ZnSiSb2 (space group I-42d) | DFT (r2SCAN) | lowest q = 0 optical phonon frequency ν_opt (minus sign if imaginary): 60.23 cm-1
PdSe2 (space group Pa-3), at 4 GPa | SG4 | lowest q = 0 optical phonon frequency ν_opt (minus sign if imaginary): 52.20 cm-1
Mo3W5 (space group P-4m2, no. 115) | DFT (PBEsol) | lowest q = 0 optical phonon frequency ν_opt (minus sign if imaginary): 98.47 cm-1 | ρph(300 K) in the ab plane: 15.76 μΩ-cm | phonon-limited resistivity along the c axis at 300 K: 16.14 μΩ-cm | λep: 0.305 | 300 K electron mean free path: 8.981 nm
AgPtSc2 (space group P4/mmm, no. 123) | PET-OMat-S (machine-learned potential) | lowest q = 0 optical phonon frequency ν_opt (minus sign if imaginary): 71.60 cm-1
TiRhCuGa (space group F-43m), -2.4% biaxial strain in the (111) plane | DFT (PBEsol) | lowest q = 0 optical phonon frequency ν_opt (minus sign if imaginary): 112.5 cm-1
SrMg4Sc (space group F-43m) | PET-OMat-S (machine-learned potential) | lowest q = 0 optical phonon frequency ν_opt (minus sign if imaginary): 103.0 cm-1
α-PbO2-type germanium dioxide, +1.5% biaxial strain in the (001) plane, other dimensions held | DFT (PBEsol) | lowest q = 0 optical phonon frequency ν_opt (minus sign if imaginary): 180.0 cm-1 | relative permittivity εr (electronic contribution, averaged over directions): 4.777 | long-wavelength index of refraction (isotropic average): 2.186 [observed: unstrained GeO2 (P42/mnm): electronic permittivity = 4.4 (along c); unstrained GeO2 (amorphous): refractive index = 1.61 (at 587.1 nm)]
SrZnO2 (space group R-3m), at 12 GPa | hybrid DFT (HSE06) | lowest q = 0 optical phonon frequency ν_opt (minus sign if imaginary): 107.3 cm-1